Simulation summary

| Crystal | Space group | Case | Functional | Remark | Result | measured |
|---|---|---|---|---|---|---|
| SnZnSe₂ | P6₃mc | - | r²SCAN | - | calculated electronic band gap 0.4 eV | - |
| SrInAlSe₄ | P4/nbm | - | PET-MAD-S 1.6 (machine-learned potential) | - | compression modulus 32 GPa | - |
| MoVS₂Se₂ | P3m1 | - | rVV10 | - | net spin moment 0.1 μB/atom | - |
| In₂AsPSe₆Te₂ | P1 | - | PET-OMat-S (machine-learned potential) | - | compression modulus 13 GPa | - |
| SrBi₂ZrO₆ | R3 | at p = 4 GPa | HSE06 | - | calculated Eg (direct) 4.220 eV | - |
| Zr3MoAu2 | P4/mmm | - | r²SCAN | - | D_calc 10.86 g/cc; average nearest-neighbour interatomic distance 2.912 angstrom; length of lattice vector a 3.354 angstrom; length of lattice vector c 10.38 angstrom; average of the 14 shortest interatomic distances from the Au site 3.162 angstrom | - |
| Ca₂YAgSe₄ | P2/m | - | MS0 | - | effective mass of electrons 0.48 mₑ | - |
| Sr₂CaRuO₆ | I4/m | - | r²SCAN+D3(BJ)-ATM | - | calculated electronic band gap 0.0 eV | - |
| Ag₂TlBiCl₆ | R3 | ε_biax = +3% in the (0001) plane | r²SCAN | - | elastic strain energy 4.239 meV/atom; average in-plane normal stress (+ tensile, − compressive) 0.815 GPa | - |
| Cd₃Zn₄Se₇ | R3m | - | GGA-PBEsol | - | compression modulus 58 GPa | - |
| ZrNi₂P₂ | I4/mmm | - | BEEF-vdW | without LO-TO splitting | maximum zone-center phonon frequency (no LO-TO splitting) 429 cm⁻¹ | - |
| ScFeO3 | Amm2 | - | HSE06 | not the ground state | largest local magnetic moment (spin contribution) 4.010 Bohr magnetons | ScFeO3 (R3c): ordered moment 3.71 μB (for Fe, roughly, at 5 K) |
| Ag₃In₂GaO₆ | C2/m | - | r²SCAN+D4 | - | volume per atom 14 A^3/atom | - |
| β-beryllia | - | +1% [001] uniaxial strain | GLLB-SC | - | calculated electronic band gap 10.8 eV | unstrained BeO (P63mc): band gap 10.4 eV |
| W₄Ti₃ | R3m | - | GGA-PBEsol | - | bulk resistivity at room temperature 30 μΩ·cm | - |
| TiPt₆Pd | P4/mmm | - | HSE06 | - | calculated electronic band gap 0.0 eV | - |
| platinum monosulfide (PtS) | P4₂/mmc | +2% [100] uniaxial strain | evGW0@r²SCAN | - | calculated Eg (direct) 1.461 eV | unstrained PtS (tetragonal, B17, P42/mmc): optical gap 0.8 eV (polycrystal) |
| ordered Ga₀.₇₅Al₀.₂₅N | Amm2 | -1.5% [001] uniaxial strain | HSE06 | - | calculated electronic band gap 3.5 eV | Ga0.75Al0.25N (alloy, amorphous): optical gap 4.1 eV (film, from transmission cutoff near 300 nm, UV-visible transmission) |
| CaYLiS₃ | C2/m | - | r²SCAN | without LO-TO splitting | maximum zone-center phonon frequency (no LO-TO splitting) 413 cm⁻¹ | - |
| half-Heusler HfPdSn | F4̄3m | ε_biax = +1.2% in the (111) plane | HSE06 | - | calculated Eg (direct) 1.673 eV | - |
| LaAg₃In₂ | Cmmm | - | HSE06 | - | volume per atom 23 A^3/atom | - |
| Ni₅PtB₆ | Cm | - | HISS | - | calculated electronic band gap 0.0 eV | - |
| IrCoGeSi | Pmn2₁ | - | GGA-PBEsol | - | compression modulus 196 GPa | - |
| CaMgTl₂BrCl₅ | P1 | at p = 1 GPa | GGA-PBEsol | - | wavenumber of the lowest-lying optical phonon at the Brillouin zone centre (negative if imaginary) 20.78 cm⁻¹; mean electronic dielectric constant ε∞ 3.905; mean long-wavelength refractive index 1.976 | - |
| CaMgAl | Imma | - | HSE06 | - | volume per atom 25 A^3/atom | - |
| Hg3ZnS3Te | Pm | - | HISS | - | effective mass of electrons 0.10 mₑ | - |
| LiInSSe | I2₁2₁2₁ | -1.5% [100] uniaxial strain | GGA-PBEsol | - | wavenumber of the lowest-lying optical phonon at the Brillouin zone centre (negative if imaginary) 69.91 cm⁻¹; mean electronic dielectric constant ε∞ 5.686; mean long-wavelength refractive index 2.385 | - |
| Ba₄C₃F | Pm3̄m | - | HSE06 | - | calculated electronic band gap 0.0 eV | - |
| Ba₃Mg₄O₇ | Immm | - | r²SCAN | - | volume per atom 17 A^3/atom | - |
| In₂AlGaB₂Sb₆ | P1 | - | PET-OMat-S (machine-learned potential) | without LO-TO splitting | maximum zone-center phonon frequency (no LO-TO splitting) 520 cm⁻¹ | - |
| La₂PtSi₃ | Imm2 | - | HSE06 | - | formation enthalpy -1.1 eV/atom | - |
| Ag₆Si | C2/m | - | HSE06 | - | volume per atom 17 A^3/atom | - |